When unstrained Na2O (Fm-3m) is measured, the volume is 14.25 Å³/atom (diffraction). When sodium oxide (No. 225) (-2% uniaxial strain parallel to [001]) is calculated with LAK, the volume is 13.6 Å³/atom.
We ran PET-OMAD-S (machine-learned potential) on ScTiRu2 (No. 123) and found that its volume is 14.9 Å³/atom.
We ran GFN1-xTB (tight binding) on GeSi7 (No. 156) and found that its volume is 22.3 Å³/atom.
In experiments on unstrained Si (Fd-3m), the volume is 20.02 Å³/atom (diffraction). When hexagonal diamond silicon (ε_biax = +1% in the (0001) plane) is calculated with SCC-DFTB (tight binding), the volume is 20.7 Å³/atom.
We ran PET-MAD-S 1.6+D3(BJ) (machine-learned potential) on 2H-SnS2 (P-3m1) (+1% biaxial strain in the (0001) plane) and found that its volume is 23.2 Å³/atom.
When Sc4Ni3PdSb4 (No. 215) is calculated with DFT (PBEsol), the volume is 19.0 Å³/atom.
When Ba4TeSe3 (No. 221) is calculated with PET-OMAD-S (machine-learned potential), the volume is 37.1 Å³/atom.
Experimentally, SrSe (Fm-3m) has a volume of 30.23 Å³/atom (diffraction). When B1 strontium selenide is calculated with PET-OMAD-S (machine-learned potential), the volume is 29.7 Å³/atom.
When RuRh3 (No. 221) is calculated with DFT (PBEsol), the volume is 13.5 Å³/atom.
When PdRuGe (No. 216) is calculated with DFT (PBE), the volume is 16.5 Å³/atom.
As measured, SnSb (Fm-3m) has a volume of 28.79 Å³/atom (diffraction). When NaCl-type tin antimonide is calculated with PET-OMAD-S (machine-learned potential), the volume is 28.1 Å³/atom.
When Sc2GaN3 (No. 139) (-1.5% uniaxial strain parallel to [001]) is calculated with MACE-MPA-0 (machine-learned potential), the volume is 11.0 Å³/atom.